First-principles data

Q: What does hybrid DFT (HSE06) give for RbTiTaO5 (Pnma)?
A: The net spin moment is 0.00 μ_B/atom.

Task: estimate the hybrid DFT (HSE06) result for BaFeO4 (I41/a).
Answer: calculated minimum direct band gap 3.05 eV

Task: estimate the r2SCANh result for HgP (R-3m).
Answer: volume 24.5 Å^3/atom

Q: What does r2SCANh, of the electrons alone, at long wavelengths give for Ba(BrO3)2 (Fdd2)?
A: The optical anisotropy Δn is 0.054 and the refractive index n is 1.642.

Task: estimate the hybrid DFT (HSE06) result for Bi2In4S9 (P-3c1).
Answer: volume 23.9 Å^3/atom
Experimentally, Bi2In4S9 (P21/m) has a volume of 23.40 Å³/atom (diffraction).

Q: What does r2SCAN+U give for NaSrVF6 (P2_12_12_1)?
A: The volume is 14.4 Å^3/atom.

Task: estimate the r2SCAN+rVV10 result for BiIn2Se4 (Imma).
Answer: formation energy per atom -0.51 eV atom⁻¹

Q: What does r2SCAN, from the Fermi surface give for Sc5NbRu6 (P-3m1)?
A: The directionally averaged Drude plasma energy is 5.38 eV.

Q: What does DFT (r2SCAN) give for FeCo8 (I4/mmm)?
A: The compression modulus is 205 GPa.

Task: estimate the DFT (r2SCAN) result for Ba2Ag3InSn4 (C2).
Answer: net spin moment 0.00 μ_B/atom

Task: estimate the r2SCAN+rVV10 result for the (10-13) surface of YZnSn (P63/mmc).
Answer: E_surf 1.34 J m-2

Q: What does DFT (r2SCAN) give for Lu2MgS4 (Fd-3m)?
A: The net spin moment is 0.00 μ_B/atom.

Task: estimate the Boltzmann equation in r2SCAN result for Sc2InS4 (Fd-3m) (remark: without scattering by electrons; metallic, and in good metals electrons carry most of the heat; the lattice part leaves out scattering by electrons, so may be too high).
Answer: ratio of κL in the most conductive direction to that in the least conductive at 300 K (Boltzmann transport, r²SCAN) 1.00, κ_lat along the lowest-conductivity axis (T = 300 K, r²SCAN) 3.68 W/m-K and lattice thermal conductivity (κxx + κyy + κzz)/3 at 300 K (r2SCAN, BTE) 3.68 W/m-K

Q: What does DFT (r2SCAN) give for K2Zn3O4 (C2/c)?
A: The mass density is 4.30 g cm⁻³, the energy relative to competing phases is -17 meV/atom and the cohesive energy of the solid is 3.53 eV atom⁻¹.

Q: What does r2SCAN+rVV10 give for the (112) face of AgCuHgGeTe4 (I-4)?
A: The E_surf is 0.46 J m-2.

Task: estimate the Boltzmann equation in r2SCAN+U+rVV10 result for NaCu(SO4)F (C2/c).
Answer: mean relative phonon linewidth at 300 K (dispersion-corrected r2SCAN+U) 11.5 %